Calculated properties

crystal & space group & case & theory & remark & result & experiment \\
\hline
SmSeO3Cl & Pnma & (010) surface, 3.6 Å film & HSE & - & CBM depth below vacuum 4.4 eV & - \\
BaO$_8$TiV$_2$ & P$\bar{3}$m1, #164 & Br dopant on an O site (1-fold site), site fraction 1/24 & M08-SO & - & calculated E$_{gap}$ (HOMO-LUMO) 5.859 eV; cell spin magnetic moment 1 μ_B; highest spin magnetic moment among all atomic sites 0.914 μ_B & - \\
Pt$_4$Ta & I4/m, #87 & - & HSE & - & DOS within ~0.4 eV of E$_F$ 0.713 states/eV per atom & - \\
Ni$_3$PdSc$_4$(10$\bar{1}$0) slab & R$\bar{3}$m, #166 & 3.9 Å thick & GGA-PBEsol & - & work function φ 2.9 eV & - \\
ordered Hf$_{1.5}$Zr$_{0.5}$CSn(11$\bar{2}$0) slab & P3m1, #156 & 8.3 Å thick & r²SCAN & - & specific surface energy 2.1 J/m2 & - \\
Ba$_3$OSc & Pm$\bar{3}$m, #221 & - & r²SCAN & - & cell length a 5.594 Å; theoretical density 4.486 g cm⁻³; average nearest-neighbor distance 3.029 Å; mean separation ⟨d⟩ between scandium and its 12 closest neighbors 3.956 Å & - \\
Au$_3$O$_6$Sc & P$\bar{1}$, #2 & Zn dopant on an Au site (site 1 of 3), site fraction 1/9 & PET-OMat-S+D3(BJ) (machine-learned potential) & - & ΔE$_{sub}$ -1.5 eV & - \\
CrFeMo$_2$Ta$_2$ & C2/m, #12 & - & r²SCAN & - & magnetic moment 0.6 μB per atom & - \\
Ag2ZnIn & I4/mmm & (100) surface, 6.2 Å film & GAM & - & work function φ 4.0 eV & - \\
HOSeY(100) slab & P2$_1$/m, #11 & 10.3 Å thick & HSE & - & calculated direct gap E$_g$,dir 3.589 eV & - \\
ordered Hg$_{0.5}$Zn$_{0.5}$Se & Pmn2$_1$, #31 & - & r2SCAN0 & - & calculated widest DOS gap near the Fermi level E$_F$ 1.739 eV; calculated E$_{gap}$ (HOMO-LUMO) 1.739 eV & - \\
Cd$_2$MgO$_4$Sn & Amm2, #38 & neutral Mg-on-Cd antisite, 32-site supercell & DSH & doubtful: a label or description may not fit the structure that was computed & calculated widest DOS gap near the Fermi level E$_F$ 1.661 eV & - \\
MnSe$_4$Yb$_2$ & I4$_1$/amd, #141 & Cr dopant on a Mn site, site fraction 1/4 & MS-B86bl & 4f moments left out & DOS within ~0.4 eV of E$_F$ 0.134 states/eV per atom; spin polarization ratio near the Fermi energy 98.21 %; cell spin magnetic moment 19 μ_B; highest spin magnetic moment among all atomic sites 4.335 μ_B & - \\
Hf2TaS4Se2 & P-3m1 & Sb substituting for S (site 2 of 2), 1 in 16 & rVV10 & - & DOS within ~0.4 eV of E$_F$ 0.316 states/eV per atom & - \\
GeLaNi(100) slab & P4/nmm, #129 & 4.2 Å thick & GGA-PBEsol & - & specific surface energy 1.2 J/m2 & - \\
Ti2Nb2C3 & C2/m & (001) surface, 10.5 Å film & PET-OMat-S (machine-learned potential) & - & specific surface energy 2.0 J/m2 & - \\
CoRhTaZn & I$\bar{4}$m2, #119 & neutral Ta-site vacancy, 32-site supercell & HISS & - & DOS within ~0.4 eV of E$_F$ 0.365 states/eV per atom & - \\
ordered NbWSe$_{3.5}$Te$_{0.5}$ & P1, #1 & - & HSE06+D3(BJ) & - & DOS within ~0.4 eV of E$_F$ 0.340 states/eV per atom & - \\
Ba3Ag2Sn2 & C2/m & (010) surface, 9.9 Å film & HSE & - & calculated bandgap 0.0 eV & - \\
Ga$_2$NSc$_6$ & Fm$\bar{3}$m, #225 & Zn dopant on a Ga site, site fraction 1/8 & GGA-PBEsol & - & ΔE$_{sub}$ 0.8 eV & - \\
ε-Ag3Sn & Pmmn & - & r²SCAN & - & cell volume per atom 19 Å³ per atom & volume 18.49 Å³/atom (diffraction) \\
Mo$_{15}$Ta & Pm$\bar{3}$m, #221 & neutral Mo-site vacancy (site 2 of 4), 32-site supercell & r2SCAN+SOC & - & DOS within ~0.4 eV of E$_F$ 0.574 states/eV per atom & - \\
CaMg2S3 & P-3m1 & neutral Mg interstitial, 24-atom cell & r²SCAN & doubtful: the result may have an error that comes from the set-up or the analysis & maximum atomic displacement in the host lattice 1.546 Å & - \\
MgSn2Sb2 & Cmc21 & (110) surface, 9.1 Å film & r²SCAN & - & specific surface energy 0.4 J/m2 & - \\